Simulation summary

When Sr4RhTaO8 (space group C2/m) is calculated with DFT-PBEsol, the unit cell dimension a is 13.10 Å, the b is 3.985 Å, the length of lattice vector c is 7.834 Å, the D_calc is 6.486 g cm⁻³, the avg. NN distance r_NN is 2.111 Å and the conventional-cell β is 107.4 deg.

We ran PBE+D3(BJ) on 1T-VTe2 (space group P-3m1) (+3% uniaxial strain along [0001]) and found that its unit cell dimension a is 3.548 Å, its length of lattice vector c is 6.520 Å, its D_calc is 7.152 g cm⁻³, its avg. NN distance r_NN is 2.677 Å, its shortest center-to-vertex distance in the Te coordination polyhedron is 2.677 Å and its longest Te–neighbour distance in the first coordination sphere is 2.677 Å. Experimentally, unstrained VTe2 (CdI2 type, P-3m1) has a = 3.689, c = 6.405 Å.

When KScCd2F8 (space group Cm) (-0.75% uniaxial strain along [010]) is calculated with rev-vdW-DF2, the calculated VBM–CBM gap is 3.53 eV.

When ZrTaW2Si8 (space group C222) (-1% uniaxial strain along [100]) is calculated with DFT-PBEsol, the density of states N(E) averaged over approximately E_F ± 0.4 eV is 0.354 states/eV per atom, the E_strained − E_unstrained is 0.850 meV/atom and the axial stress under uniaxial loading (tensile positive) is -1.647 GPa.

We ran DFT-r2SCAN on Ti3VSi8 (space group Amm2) and found that its unit cell dimension a is 7.112 Å, its b is 3.497 Å, its length of lattice vector c is 13.36 Å, its D_calc is 4.192 g cm⁻³, its avg. NN distance r_NN is 2.474 Å and its shortest center-to-vertex distance in the Ti coordination polyhedron is 2.552 Å.

When AlYO3 (space group P3m1) is calculated with WC, the hole conductivity effective mass (directional harmonic mean) is 1.293 m₀.

We ran PET-OMat-S (machine-learned potential) on PbGe4Se2Te3 (space group I4mm) (remark: without LO-TO splitting) and found that its highest optical phonon frequency at Γ is 200 cm-1.

When Ga3AlN2Sb2 (space group Cmm2) is calculated with PET-MAD-S 1.6 (machine-learned potential) (remark: without LO-TO splitting), the highest optical phonon frequency at Γ is 679 cm-1.

When ordered Mg0.25Zn0.75S (space group P3m1) (on the lattice of CdZn3S4) is calculated with DFT-PBEsol, the avg. NN distance r_NN is 2.355 Å and the ⟨d⟩ from the Mg site to its 4 NNs is 2.428 Å.

We ran PET-MAD-S 1.6 (machine-learned potential) on In2Ga2P3Sb (space group Pm) and found that its formation energy from the elements is -0.29 eV atom⁻¹.

We ran DFT-PBEsol on GaAlN2 (space group P3m1) (P3m1 order with 50% unlike pairs) and found that its cell volume per atom is 10.9 Å^3/atom.

When TaAl (space group Cmmm) is calculated with MS2, the density of states N(E) averaged over approximately E_F ± 0.2 eV is 0.363 states/eV per atom and the average Fermi velocity is 5.736 10⁵ m/s.

We ran rigid-ion Morse (force field) on Mg5Zn2O7 (space group I4/mmm) and found that its cell volume per atom is 9.4 Å^3/atom.

We ran DFT-PBE on LuTiSO6 (space group P312) and found that its cell volume per atom is 11.0 Å^3/atom.

We ran DFT-PBEsol on GeSiO4 (space group C2221) and found that its cell volume per atom is 14.6 Å^3/atom.

We ran DFT-PBEsol on InSbSeTe2 (space group Imm2) (+1.2% biaxial strain in the (001) plane) and found that its cell volume per atom is 28.8 Å^3/atom.

When SrPbCl4 (space group R-3m) (+1.5% uniaxial strain along [11-20]) is calculated with DFT-PBE, the cell volume per atom is 29.3 Å^3/atom.

When SnGeSe2 (space group Pmc21) (+2% uniaxial strain along [100]) is calculated with DFT (LDA), the calculated VBM–CBM gap is 0.60 eV.

We ran PBE+U on LiCoMnO4 (space group Imma) and found that its total magnetic moment per atom is 0.43 μB per atom.

When ordered Sb2Se1.5Te1.5 (space group Pmn2_1) (+0.5% biaxial strain in the (010) plane) is calculated with PBE+D3(BJ), the cell volume per atom is 29.0 Å^3/atom.

We ran DFT-PBE on ZrO2 (space group Pca2_1) (+0.75% uniaxial strain along [001]) and found that its longest Zr–neighbour distance in the first coordination sphere is 2.305 Å and its mean ε_trans is -0.171 %.

We ran CHGNet 0.3.0 (machine-learned potential) on MnCoF4 (space group Cmmm) (remark: without LO-TO splitting) and found that its highest optical phonon frequency at Γ is 375 cm-1.

We ran PBE+D3(BJ) on W3MoSe4Te4 (space group Pmm2) (-2% uniaxial strain along [001]) and found that its effective mass of electrons is 0.55 m₀.

We ran DFT-PBE on rock-salt SnSe (space group Fm-3m) (-2.4% biaxial strain in the (110) plane) (remark: without LO-TO splitting) and found that its highest optical phonon frequency at Γ is 51 cm-1.

We ran DFT-PBE on Cd7ZnS4Te4 (space group R3m) (+3% uniaxial strain along [0001]) and found that its cell volume per atom is 29.9 Å^3/atom.

We ran DFT-PBEsol on HfN (space group P6_3/mmc) (-1% biaxial strain in the (0001) plane) and found that its unit cell dimension a is 3.099 Å, its length of lattice vector c is 5.427 Å, its D_calc is 14.16 g cm⁻³, its avg. NN distance r_NN is 2.246 Å, its shortest center-to-vertex distance in the Hf coordination polyhedron is 2.246 Å and its longest Hf–neighbour distance in the first coordination sphere is 2.246 Å. In experiments on unstrained HfN (Fm-3m), the density is 13840 kg/m³.

We ran DFT-r2SCAN on delta′-NbN (space group P63/mmc) (-1% uniaxial strain along [0001]) and found that its cell volume per atom is 10.8 Å^3/atom. In experiments on unstrained NbN (P63/mmc), the volume is 10.55 Å³/atom (diffraction).

We ran DFT-PBEsol on TaRuIrCo (space group Pmmm) and found that its density of states N(E) averaged over approximately E_F ± 0.2 eV is 0.877 states/eV per atom and its average Fermi velocity is 3.849 10⁵ m/s.

We ran DFT-PBE on ZnMgSeTe (space group P3m1) and found that its cell volume per atom is 28.6 Å^3/atom.

When LaPd3B (space group Pm-3m) (at 4 GPa) is calculated with PET-OMat-S (machine-learned potential), the cell volume per atom is 16.7 Å^3/atom. Experiment gives LaPd3B (Pm-3m) at ambient pressure a volume of 15.13 Å³/atom (diffraction).

We ran DFT-PBEsol on MgCdZn4O6 (space group P2/m) (+0.8% biaxial strain in the (001) plane) (remark: doubtful) and found that its hole conductivity effective mass (directional harmonic mean) is 0.716 m₀.

When ordered Sn0.5Si0.5O2 (space group Cmmm) (+1.5% biaxial strain in the (010) plane) is calculated with r2SCAN+rVV10, the effective mass of electrons is 0.28 m₀.